Computed values

crystal  space group  functional  volume [Å3/atom]  experiment
wurtzite CuH  -  r2SCAN meta-GGA  7.9  volume 8.36 Å³/atom (diffraction)
Sc2O2S  P63/mmc  rev-vdW-DF2  13.5  volume 13.43 Å³/atom (diffraction)
BaSr3H4I4  Pmm2, No. 25  r²SCAN+rVV10  26.3  -
Zr2V3Os  R-3m, No. 166  r2SCAN meta-GGA  16.5  -
NaCdAs  Pnma, No. 62  HSE06 hybrid DFT  22.9  volume 22.71 Å³/atom (diffraction)
LiSr2ReN4  I-4, No. 82  DFT (PBE)  15.5  -
V2C  Pnnm  r2SCAN meta-GGA  10.8  V2C (Pbcn): volume 10.99 Å³/atom (diffraction)
Rb3LuP2  Ibam, No. 72  r²SCAN+rVV10  35.5  -